DFT results

When Ga4AgIr3La2 (#115) is calculated with r2SCAN, the cell parameter a is 4.312 Å and the cell parameter along the c axis is 10.44 Å.
When a Hf dopant on a W site in MoWTaP3 (#146) (substituted fraction x = 1/4) is calculated with r2SCAN, the cell parameter a is 5.690 Å, the cell parameter along the c axis is 9.722 Å, the average distance from the dopant site to its 6 nearest neighbors is 2.547 Å and the volume change per atom is 1.835 %.
When RuVSb (F-43m) is measured, a = 6.065 Å (experimental value quoted from Evers et al.). We ran r2SCAN on half-Heusler RuVSb (#216) and found that its cell parameter a is 6.007 Å, its D_calc is 8.388 g/cm3, its average nearest-neighbor distance is 2.601 Å and its closest atom–atom distance is 2.601 Å.
When Pt substituting for Sn in Sn2TiO4 (P42/mbc) (1 in 8) is calculated with r2SCAN, the cell parameter a is 8.670 Å, the cell parameter along the c axis is 5.901 Å, the average distance from the dopant site to its 3 nearest neighbors is 1.973 Å and the volume change per atom is 2.648 %.
We ran r2SCAN on a Mo dopant on a W site in Ir3W (#221) (substituted fraction x = 1/8) and found that its cell parameter a is 3.876 Å, its average distance from the dopant site to its 12 nearest neighbors is 2.743 Å and its volume change per atom is -0.068 %.
When a Ni dopant on a Co site in PtCoGeSi (#26) (substituted fraction x = 1/8) is calculated with r2SCAN, the cell parameter a is 3.473 Å, the unit-cell edge length b is 5.969 Å, the cell parameter along the c axis is 5.349 Å, the average distance from the dopant site to its 10 nearest neighbors is 2.562 Å and the volume change per atom is 0.181 %.
We ran r2SCAN on GaIn2As2Sb (#164) and found that its cell parameter a is 3.969 Å and its cell parameter along the c axis is 10.25 Å.
We ran r2SCAN on a Mo dopant on a Cu site in L1₁-ordered CuPt (substituted fraction x = 1/16) and found that its cell parameter a is 2.727 Å, its cell parameter along the c axis is 12.80 Å, its average distance from the dopant site to its 12 nearest neighbors is 2.698 Å and its volume change per atom is 0.924 %.
When a Cu dopant on a vanadium site in scheelite-type yttrium orthovanadate (substituted fraction x = 1/4) is calculated with r2SCAN, the cell parameter a is 5.059 Å, the cell parameter along the c axis is 11.24 Å, the average distance from the dopant site to its 4 nearest neighbors is 1.832 Å and the volume change per atom is 1.314 %.
When W2GaCuO8 (#15) is calculated with r2SCAN, the cell parameter a is 9.216 Å, the unit-cell edge length b is 11.37 Å and the cell parameter along the c axis is 4.912 Å.
We ran r2SCAN on Ga4NAs2Sb (#121) and found that its cell parameter a is 5.524 Å and its cell parameter along the c axis is 10.70 Å.
We ran HSE06 on a F dopant on an O site (site 4 of 5) in TiAlScO5 (#36) (substituted fraction x = 1/30) and found that its cell parameter a is 3.775 Å, its unit-cell edge length b is 9.839 Å, its cell parameter along the c axis is 9.756 Å, its average distance from the dopant site to its 3 nearest neighbors is 2.090 Å and its volume change per atom is 0.679 %.
We ran r2SCAN on Ti substituting for Hf (site 2 of 2) in Sr3CaHf4O12 (Pm) (1 in 8) and found that its cell parameter a is 5.696 Å, its unit-cell edge length b is 8.079 Å, its cell parameter along the c axis is 5.747 Å, its average distance from the dopant site to its 6 nearest neighbors is 1.994 Å and its volume change per atom is -1.503 %.
We ran r2SCAN on Ti2ScKO6 (#15) and found that its cell parameter a is 9.296 Å, its unit-cell edge length b is 11.63 Å and its cell parameter along the c axis is 6.381 Å.
When Sc4PtIn3 (P4/mmm) is calculated with r2SCAN, the cell parameter a is 3.254 Å, the cell parameter along the c axis is 16.03 Å, the D_calc is 7.038 g/cm3, the average nearest-neighbor distance is 3.008 Å and the closest atom–atom distance is 2.827 Å.
When a Mg dopant on a Zn site in ordered Ba0.5Sr0.5PdZn (#164) (substituted fraction x = 1/8) is calculated with r2SCAN, the cell parameter a is 4.455 Å, the cell parameter along the c axis is 8.947 Å, the average distance from the dopant site to its 3 nearest neighbors is 2.641 Å and the volume change per atom is 1.337 %.